When orthorhombic ZrFeAgO4 (Pnma) is calculated with PBE+U, the largest spin moment on one atom is 4.300 μB.
When In2GeSiO7 (Cm) (-3% biaxial strain in the (001) plane) is calculated with r²SCAN, the mean electron effective mass is 0.32 electron masses.
When tetragonal ordered Sn0.5Ge0.25Si0.25 (P-4m2) (at p = 3 GPa) is calculated with PBE+D3, the volume is 27 Å³ per atom.
We ran GGA-PBEsol on trigonal GaB2Al3Sb6 (P31m) and found that its density is 4.993 g/cm³, its mean distance to the nearest neighbour is 2.438 Å, its lattice constant a is 7.100 Å, its lattice constant c is 6.877 Å and its mean distance from the Sb site to its first shell of neighbours is 2.431 Å.
We ran GFN1-xTB (tight binding) on trigonal ordered Si0.5Ge0.5 (P3m1) (+3.6% uniaxial deformation along [11-20], cell otherwise fixed) and found that its energy relative to the unstrained cell is 11.52 meV/atom and its uniaxial stress, positive in tension is 4.217 GPa.
We ran HSE on a sheet of WMoSe4 (+1.2% uniaxial strain in its plane, at right angles to a shortest lattice vector) and found that its electron affinity is 3.6 eV.
When rhombohedral ordered In0.8Al0.2P (R3m) (+1.2% (10-10) biaxial strain) is calculated with GGA-PBE, the computed smallest direct gap is 0.606 eV. When In0.8Al0.2P (P63mc) is measured, the band gap is 1.8 eV (nanostructure, 300 K, broad cathodoluminescence peak assigned to the shell).
When YAg (Pm-3m) is calculated with LDA, the density of states within about 0.2 eV of the Fermi level is 0.662 states/eV per atom and the mean Fermi velocity is 5.417 10⁵ m/s.
We ran GGA-PBE on rhombohedral CdSnF4 (R-3m) and found that its lowest optical phonon at the zone centre (negative if imaginary) is 56.17 cm⁻¹, its mean electronic relative permittivity is 3.422, its long-wavelength refractive index (mean over directions) is 1.850 and its birefringence (extraordinary less ordinary index) is 0.032.
When monoclinic ordered Sn0.875Si0.125 (Cm) is calculated with MACE-MPA-0 (machine-learned potential), the formation energy is 0.0 eV per atom.
When MnFeAl4O8 (I-4m2) is calculated with PBE+U, the net magnetic moment is 0.1 μB per atom.
We ran GGA-PBE on LiCuTa2O6 (R32) and found that its volume is 11 Å³ per atom.
We ran GGA-PBE on tetragonal zinc chromite (I4_1/amd) and found that its mean electron effective mass is 0.88 electron masses.
When trigonal Ni3Y2LuSb3 (P3m1) (under uniaxial strain of +1% in the [11-20] direction) is calculated with GGA-PBE, the volume is 21 Å³ per atom.
When monoclinic ordered Ga1.5Al0.5O3 (Cm) (-0.5% (001) biaxial strain) is calculated with GGA-PBEsol, the volume is 10 Å³ per atom.
When orthorhombic MnNbB4 (Pmmm) is calculated with LDA, the net magnetic moment is 0.0 μB per atom.
We ran r2SCAN+rVV10 on ZrPdSi2 (Pmn21) (on the lattice of ZrNiSi2) and found that its density of states within about 0.2 eV of the Fermi level is 0.231 states/eV per atom.
When orthorhombic VInSe4 (Pmn2_1) (-1.6% (001) biaxial strain) is calculated with PBE+D3(BJ) (remark: doubtful: the average over energy may be far from the value at the Fermi level itself, and can even change the other way), the density of states within about 0.4 eV of the Fermi level is 0.540 states/eV per atom.
We ran GGA-PBEsol on NbZrO4 (P-4m2) (-1.2% biaxial strain in the (001) plane) and found that its volume is 10 Å³ per atom.
When trigonal ordered Ta0.5Nb0.5Al5 (P312) (+0.75% (0001) biaxial strain) is calculated with GGA-PBE, the lattice constant a is 5.048 Å, the lattice constant c is 8.976 Å, the density is 4.557 g/cm³, the mean distance to the nearest neighbour is 2.800 Å, the shortest distance from Al to its first shell of neighbours is 2.795 Å and the longest distance from Al to its first shell of neighbours is 2.967 Å.
We ran r²SCAN on kappa-alumina (-1% (001) biaxial strain) and found that its volume is 9 Å³ per atom. When unstrained Al2O3 (Pna21) is measured, the volume is 8.97 Å³/atom (diffraction).
We ran GGA-PBEsol on tetragonal WTeO6 (P4/mmm) (remark: doubtful) and found that its density of states within about 0.2 eV of the Fermi level is 0.087 states/eV per atom.
When wurtzite indium phosphide (+2% uniaxial deformation along [0001], cell otherwise fixed) is calculated with GW (G0W0 from PBE), the computed smallest direct gap is 0.924 eV. In experiments on InP (P63mc), the band gap is 1.42 eV (nanostructure, 300 K, photoluminescence).
We ran GGA-PBE on IrOTe (P3m1) and found that its formation energy is 0.0 eV per atom.
We ran optB88-vdW on trigonal titanium disulfide (P-3m1) and found that its density of states within about 0.2 eV of the Fermi level is 0.118 states/eV per atom.
When IrPt5GeSi5 (Pm) is calculated with r²SCAN, the density of states within about 0.4 eV of the Fermi level is 0.140 states/eV per atom.
We ran GGA-PBE on orthorhombic TaAl3O7 (Cmmm) and found that its formation energy is -2.4 eV per atom.
When TaNb4N5 (P-6m2) is calculated with r²SCAN, the lattice constant a is 2.950 Å, the lattice constant c is 14.40 Å, the density is 9.526 g/cm³, the mean distance to the nearest neighbour is 2.228 Å, the shortest distance from Ta to its first shell of neighbours is 2.225 Å and the longest distance from Ta to its first shell of neighbours is 2.225 Å.
When hexagonal barium sulfide (P6_3/mmc) (under uniaxial strain of +2.4% in the [1-100] direction) is calculated with PET-OMat-S (machine-learned potential), the lowest optical phonon at the zone centre (negative if imaginary) is 40.18 cm⁻¹.
We ran GGA-PBE on trigonal ZnCdSeTe (P3m1) (under uniaxial strain of -3% in the [1-100] direction) and found that its mean transverse strain is 0.921 %.
We ran GGA-PBE on orthorhombic NiNbGe2Si2 (F222) (fixed HfNiGe2Si2 cell) and found that its computed band gap is 0.0 eV.
We ran PBE0@PBE on triclinic CHfSiO6 (P1) and found that its computed smallest direct gap is 7.513 eV.